Computed values

Mo₂Al (P3̄m1) was studied in DFT-r2SCAN, where its formation energy from the elements equals -0.19 eV per atom. Within rev-vdW-DF2, CdAlSbTe (Pmn21) is found to have a magnetic moment of 0.00 Bohr magnetons per atom. The (100) surface of TiS3 (P21/m) was studied in r2SCAN+rVV10, where its surface energy σ equals 0.35 J m⁻². The (010) surface of monoclinic copper germanium sulfide was studied in DFT-r2SCAN, where its r2SCAN E_ads(CH₄, molecular) equals -0.08 eV. Within DFT-r2SCAN, L10 VIr (P4/mmm) is found to have a density ρ of 14.71 g/cc, a formation energy with respect to competing phases of 42 meV per atom, a cohesive energy of 6.44 eV per atom and an electronic density of states at the Fermi level N(EF) of 0.78 per eV per atom. The (100) surface of Y₈Pd₇AgBi₈ (F4̄3m) was studied in DFT-r2SCAN, where its surface energy σ equals 0.97 J m⁻². gamma-silicon nitride was studied in DFT-HSE06, where its computed energy gap equals 4.79 eV. In the lab, it shows a band gap of 4.8 eV (cubic spinel, powder, soft X-ray absorption and emission spectroscopy). Within DFT-r2SCAN, the (100) surface of luzonite Ga₃AlAs₄ (P4̄3m) is found to have a surface energy σ of 0.96 J m⁻². Within r2SCAN+U, In₂V₂O₇ (C2/m) is found to have a formation energy from the elements of -2.20 eV per atom. I_S in InAsS₄ (I4̄) was studied in r2SCAN+rVV10, against HSE06's band edges, where its defect donor level below the conduction band edge equals 1.33 eV, its acceptor level above the VBM equals 1.63 eV and its depth of the defect's deepest level from the nearer band edge equals 1.33 eV. Cu₃₂Cd₁₅FeO₆₄ (I4̄) was studied in r2SCAN+U (remark: the magnetic order is undecided), where its largest atom-resolved magnetic moment equals 4.09 Bohr magnetons, its magnetic polarization J equals 0.04 T and its spin polarization ratio at the Fermi energy (absolute value) equals 25 %. Within r2SCAN+rVV10, neutral V_Se in CaHf₄Se₈ (R3̄m) (Se-rich limit) is found to have a defect formation enthalpy ΔHf of 4.11 eV. CuAsSe (Pnma) was studied in DFT-r2SCAN, where its surface energy of the most stable facet and termination equals 0.37 J m⁻². Within r2SCAN+rVV10, face-centered cubic rubidium is found to have an average volume per atom of 92.2 Å³ per atom. Measurements on Rb (Im-3m) find a volume of 88.14 Å³/atom (77 K, diffraction). Within DFT-HSE06, InGaN2 (Pmc21) is found to have a smallest HSE06 direct gap between the first and second conduction bands near the band edge (up to 5 eV) of 2.85 eV. The (010) surface of Nb₅Mo₅Si₆ (Cm) was studied in DFT-r2SCAN, where its electron work function equals 3.89 eV. Within DFT-r2SCAN, the (010) surface of LiCu₂O₂ (Pnma) (slab: large) is found to have an adsorption energy E_ads of H at the r2SCAN level of -1.24 eV. CuBe2GaS4 (I-4) was studied in r2SCAN+rVV10, where its magnetic moment equals 0.00 Bohr magnetons per atom. Within DFT-HSE06, BaPr2NiO5 (Immm) (remark: 4f levels left out) is found to have a computed energy gap of 3.43 eV. Within B3LYP, CdCN2 (R-3m) is found to have a magnetic moment of 0.00 Bohr magnetons per atom. Within BEEF-vdW, on RPBE's structures, the (111) surface of Ta₄Ni₂C (Fd3̄m) is found to have an E_ads(H) from BEEF-vdW of -0.88 eV. Ti4Hg2N (Fd-3m) was studied in r2SCAN+rVV10, where its incompressibility equals 153 GPa. Within r2SCAN0, Ca₁₆FeSi₇O₃₂ (P1) is found to have a computed energy gap of 3.43 eV. Within DFT-r2SCAN, the (101̄1) surface of Hf₄NbN₅ (P6̄m2) is found to have a surface energy σ of 2.21 J m⁻². Within r2SCAN+rVV10, Tl2HgCl8 (C2/m) (orbitals: Cl Hg Tl) is found to have a Tl p contribution to the monolayer conduction band minimum of 0.00 %. Within DFT-HSE06, praseodymium oxysulfide (Pr₂O₂S) (P3̄m1) (remark: 4f levels left out) is found to have a computed energy gap of 3.93 eV. DyBi₂O₄Cl (P4/mmm) was studied in the study of doping limits (r2SCAN, against HSE06's band edges), where its n-type doping limit below the CBM equals -0.76 eV and its p-type pinning level E_pin − E_VBM equals 0.93 eV. Ca₂ZnGe (P2₁/m) (element: Zn, temperature: 900, vacancies: 2) was studied in PET-MAD, by classical dynamics (remark: an upper limit), where its log₁₀ of the zinc self-diffusion coefficient (or its upper limit) from molecular dynamics with a universal machine-learning potential at 900 K with 2% of Zn sites vacant equals -8.15 cm²/s and its log10 partial ionic conductivity of zinc at 900 K with 2% of Zn sites unoccupied (MD with a universal ML force field, value or upper bound) equals -3.26 S/cm. Within DFT-r2SCAN, Y₃Ni₂Ga₉ (Immm) is found to have a computed energy gap of 0.00 eV. Within r2SCAN+rVV10, Hg₈Cd₇PtTe₈Se₈ (P1) is found to have an average volume per atom of 30.9 Å³ per atom. Within HSE06 with spin-orbit coupling, Ca₃Ga₂P₄ (C2/c) is found to have a difference between the direct and fundamental band gaps (HSE06+SOC) of 0.10 eV and a HSE06 energy gap without minus with spin-orbit interaction of 0.05 eV. BaSr₃O₄ (Pm3̄m) was studied in PBE0, where its average volume per atom equals 18.2 Å³ per atom.